Simulation summary

| crystal | space group | system | method | remark | result | experiment |
|---|---|---|---|---|---|---|
| 57R-silicon carbide | - | electron transport | r2SCAN+SOC | - | thermopower S with 1e+18 carriers/cm³ at 900 K -610 μV/K; thermopower S with 1e+19 carriers/cm³ at 900 K -414 μV/K; thermopower S with 1e+20 carriers/cm³ at 900 K -232 μV/K; thermopower S with 1e+21 carriers/cm³ at 900 K -102 μV/K | - |
| Fe8Ge | #139 | - | r2SCAN+SOC | - | magnetic anisotropy constant K -1.11 MJ/m³; magnetocrystalline anisotropy energy -0.094 meV per magnetic atom | - |
| CaTa2O6 | P42/mnm | at 300 K | r²SCAN | - | 50% thermal conductivity accumulation frequency 74 cm^-1; 90% thermal conductivity accumulation frequency 274 cm^-1 | - |
| Sr6ON2F3 | #12 | - | HSE | - | calculated bandgap 1.11 eV | - |
| beta-HfMo2O8 | C2/c | Al on Hf's site, in the growth that favours it most | r2SCAN with HSE06 band edges | - | ΔE_f(q = +3) with the Fermi energy at the VBM 0.60 eV; ΔE_f(q = +2) with the Fermi energy at the VBM 0.86 eV; ΔE_f(q = +1) with the Fermi energy at the VBM 2.05 eV; ΔE_f(q = -1) with the Fermi energy at the VBM 4.90 eV | - |
| YCo4P2 | #136 | - | r2SCAN+SOC | - | μ_orb of Y (spins ∥ c) -0.013 μ_B; Y orbital magnetic moment (spin quantization axis along a) -0.009 μ_B | - |
| Y2Pt3AuGe4 | #115 | - | r²SCAN | - | principal EFG component V_zz at the Au site -5.43 ×10²¹ V/m²; η_Q(Au) 0.00; modulus of the gold nuclear quadrupole coupling e²Qq/h 71.8 MHz; maximum gold nuclear quadrupole resonance (NQR) frequency 35.9 MHz | - |
| Bi6CoO8(SO4)2 | #5 | - | r2SCAN+U | - | √⟨u²⟩ per Cartesian component for Bi at 0 K 0.032 angstrom; √⟨u²⟩ per Cartesian component for Co at 0 K 0.047 angstrom; √⟨u²⟩ per Cartesian component for S at 0 K 0.047 angstrom; √⟨u²⟩ per Cartesian component for O at 0 K 0.067 angstrom | - |
| HfTaMnFe | #99 | - | r2SCAN+SOC | - | μ_orb of Hf (spins ∥ c) -0.014 μ_B; μ_orb of Fe (spins ∥ c) 0.020 μ_B; Hf orbital moment for magnetization along [110] -0.011 μ_B; Ta orbital moment for magnetization along [110] -0.007 μ_B; Fe orbital moment for magnetization along [110] 0.015 μ_B | - |
| AgZnAsS3 | #9 | - | r²SCAN | - | r.m.s. amplitude of vibration of silver parallel to the a axis at 298 K 0.145 angstrom; b-axis RMS displacement of Ag at 298 K 0.175 angstrom; u_rms,∥c(Ag, 298 K) 0.190 angstrom; r.m.s. amplitude of vibration of zinc parallel to the a axis at 298 K 0.113 angstrom; b-axis RMS displacement of Zn at 298 K 0.116 angstrom; u_rms,∥c(Zn, 298 K) 0.118 angstrom | - |
| Rb2TlIrO4 | I-4m2 | 193Ir Mössbauer spectrum | r²SCAN | - | quadrupole splitting ΔE_Q of Ir 4.63 mm/s; principal EFG component V_zz at the Ir site 30.0 ×10²¹ V/m²; η_Q(Ir) 0.00 | - |
| La3CuSnS7 | #173 | - | r2SCAN+SOC | - | thermopower of the undoped material at 900 K assuming DOS-proportional scattering -767 μV/K | - |
| half-Heusler TiIrSb | #216 | electron transport | HSE06+SOC | - | thermopower S with 1e+18 carriers/cm³ at 900 K -806 μV/K; thermopower S with 1e+19 carriers/cm³ at 900 K -609 μV/K; thermopower S with 1e+20 carriers/cm³ at 900 K -411 μV/K; thermopower S with 1e+21 carriers/cm³ at 900 K -221 μV/K | - |
| CsAuSnSe3 | #12 | - | r2SCAN+rVV10 | - | modulus of the gold nuclear quadrupole coupling e²Qq/h 684 MHz; maximum gold nuclear quadrupole resonance (NQR) frequency 343 MHz | - |
| Ra2DyCu2CoO7 | #47 | - | HSE | 4f levels left out | calculated min. direct gap 1.69 eV | - |
| Ca2LaNbO6 | #146 | calcium on the lanthanum site (Ca_{La}), at the allowed chemical potentials that minimize its formation energy | r2SCAN with HSE06 band edges | - | ΔE_f(q = 0) with the Fermi energy at the VBM 0.94 eV; ΔE_f(q = -1) with the Fermi energy at the VBM 1.95 eV | - |
| LiCu3TiS4 | #215 | r2SCAN-optimized structure | G0W0@PBE | - | calculated bandgap 2.79 eV | band gap = 2.23 eV (powder, diffuse reflectance) |
| Sc4RhIr | C2/c | 193Ir Mössbauer spectrum | r²SCAN | - | quadrupole splitting ΔE_Q of Ir 2.21 mm/s; principal EFG component V_zz at the Ir site 13.6 ×10²¹ V/m²; η_Q(Ir) 0.57 | - |
| Ag3FeF7 | #65 | - | HSE | - | maximum magnitude of the atomic-sphere moment μ(Fe) 4.24 μ_B; maximum magnitude of the atomic-sphere moment μ(Ag) 0.33 μ_B; maximum magnitude of the atomic-sphere moment μ(F) 0.14 μ_B | - |
| Ce3Tl | #221 | - | r²SCAN | - | total density of states (TDOS) at E_F 1.91 per eV per atom | - |
| ZnSnAsP | #24 | substitutional manganese on the tin site (Mn_{Sn}), at the allowed chemical potentials that minimize its formation energy | r2SCAN with HSE06 band edges | further charges may be stable | ΔH_f (E_F = E_VBM + E_g/2) 1.20 eV | - |
| lanthanum metaborate (LaB3O6) | #15 | electron transport | HSE06+SOC | - | thermopower S with 1e+18 carriers/cm³ at 600 K -759 μV/K; thermopower S with 1e+19 carriers/cm³ at 600 K -561 μV/K; thermopower S with 1e+20 carriers/cm³ at 600 K -363 μV/K; thermopower S with 1e+21 carriers/cm³ at 600 K -170 μV/K | - |
| calcium dodecahydro-closo-dodecaborate (CaB12H12) | #15 | T = 300 K | r²SCAN | - | lattice component of thermal conductivity (κ_l) 0.48 W/m-K; isotope-pure lattice thermal conductivity (LTC) 0.49 W/m-K; κ_ph with boundary scattering for 100 nm grains 0.47 W/m-K; lattice thermal diffusivity (D_lat) 0.30 mm²/s; heat-capacity-weighted relative anharmonic linewidth (% of phonon frequency) 6.8 | - |
| Ca8IrAu2 | Cm | 193Ir Mössbauer spectrum | r²SCAN | - | quadrupole splitting ΔE_Q of Ir 0.86 mm/s; principal EFG component V_zz at the Ir site 4.92 ×10²¹ V/m²; η_Q(Ir) 0.90 | - |
| LaCo12B6 | #166 | - | r2SCAN+SOC | - | magnetic anisotropy constant K -0.057 MJ/m³; magnetocrystalline anisotropy energy -0.011 meV per magnetic atom | - |
| BaSrCu2Se2F2 | #99 | substitutional bromine on the selenium site (Br_{Se}), Wyckoff position 1a (0, 0, 0.5) | r2SCAN with HSE06 band edges | - | 0–0 transition energy for hole capture starting from charge state -1 1.63 eV; lattice relaxation energy for hole capture by the -1 charge state 0.56 eV; mean phonon energy of the q → q + 1 hole-capture transition with q = -1 18 meV; PL peak position for radiative hole capture by the -1 charge state 1.07 eV; 300 K emission peak width (FWHM) for capture of a VBM hole by the -1 charge state 0.41 eV | - |
| Rb8Br4Cl3 | #12 | - | r2SCAN+rVV10 | - | Rb–Cl nearest-neighbor distance 3.31 angstrom; Rb–Br nearest-neighbor distance 3.37 angstrom | - |
| Ti2TaO6 | #102 | - | r2SCAN+U | - | splitting between the top valence band and the next same-spin band 0.00 eV | - |
| V2NiGe | #123 | - | r²SCAN | The state that began with all its spins parallel has lost its moments, and lies 58 meV per spin above this order in r2SCAN, which is far less than parallel spins do in the model. So its spins don't follow the model, and none of these values can be relied on | antiferromagnetic-to-paramagnetic transition temperature 617 K; T_ord (mean field) 1120 K; magnon energy bandwidth 549 meV; speed of the fastest magnons 150 km/s | - |
| CaNbO4 | #2 | - | r²SCAN | - | m*_pol (electron) 8.3 mₑ | - |
| Fe8Ni | #139 | - | r2SCAN+SOC | - | magnetic anisotropy constant K 0.16 MJ/m³; magnetocrystalline anisotropy energy 0.012 meV per magnetic atom; anisotropy field 0.16 T; magnetic hardness parameter √(K/(μ₀M_s²)) 0.18; upper bound on (BH)_max 299 kJ/m³ | - |
| MgB2C2 | #64 | carbon-site vacancy (V_{C}), 8f site at (0, 0.08, 0.77) | DD-RSH-CAM | further charges may be stable | (+2/+1) charge transition level above the VBM 0.89 eV; (+2/+1) charge transition level below the CBM 1.09 eV; (+1/0) charge transition level above the VBM 1.20 eV; (+1/0) charge transition level below the CBM 0.78 eV | - |